1. cubic AlIrMnTa [F-43m, no. 216], (110)-oriented surface, 8.5 Å thick film: PBE (remark: doubtful) DOS near E_F (about ±0.2 eV) 0.846 states/eV per atom
2. rhombohedral CoPtSi4 [R-3m, no. 166]: PBE (remark: doubtful: it includes the strain energy of another functional's geometry) heat of formation -0.42 eV atom⁻¹
3. ZrTiN2 [R-3m], O substituting for N (next to 3 Ti and 3 Zr), 1 in 16: LDA substitution energy E_sub -1.77 eV
4. β-Sn, (100)-oriented surface, 11.9 Å thick film: PBE avg. NN distance r_NN 3.007 angstrom, separation of the film's two opposite outermost atomic planes 9.000 angstrom, shortest nearest-neighbor distance 3.007 angstrom
5. cubic ZnTe, (110)-oriented surface, 13.1 Å thick film: PBE ionisation energy 5.18 eV; vs measured: ionisation energy 5.76 eV ((110) face)
6. rhombohedral Pb5S3SeTe [R3m, no. 160], Al atom occupying a Pb lattice site (site 1 of 5), on 1 of 20 sublattice sites: PET-MAD-S 1.6 (machine-learned potential) substitution energy E_sub 0.00 eV
7. trigonal TaSi2C3 [P3m1, no. 156], neutral Ta antisite on the Si site (site 4 of 4), cell size N_atoms = 48: rev-vdW-DF2 DOS near E_F (about ±0.4 eV) 0.189 states/eV per atom
8. hexagonal Ti2OS2 [P-6m2, no. 187], (11-20)-oriented surface, 5.0 Å thick film: PBEsol E_vac − E_F 4.50 eV